Simulation summary

ordered Zr<sub>0.5</sub>Ti<sub>0.5</sub>Te<sub>0.25</sub>Se<sub>1.75</sub>, free-standing 2D crystal / GGA-PBEsol / work function Φ: 5.23 eV
2H delafossite AgCoO<sub>2</sub>, (11-20) surface plane, 5.7 Å film / DFT-LDA / work function Φ: 4.67 eV
ordered Zr<sub>0.5</sub>Ti<sub>0.5</sub>Si (P2<sub>1</sub>/m, monoclinic), (010) surface plane, 5.6 Å film / DFT-LDA / work function Φ: 4.15 eV
pyrite-type PdSe<sub>2</sub>, (001) surface plane, 12.4 Å film / GGA-PBEsol / work function Φ: 4.97 eV [measured: PdSe2 (puckered pentagonal layered, Pbca): work function 4.88 eV (film, 20 layers, Kelvin probe force microscopy)]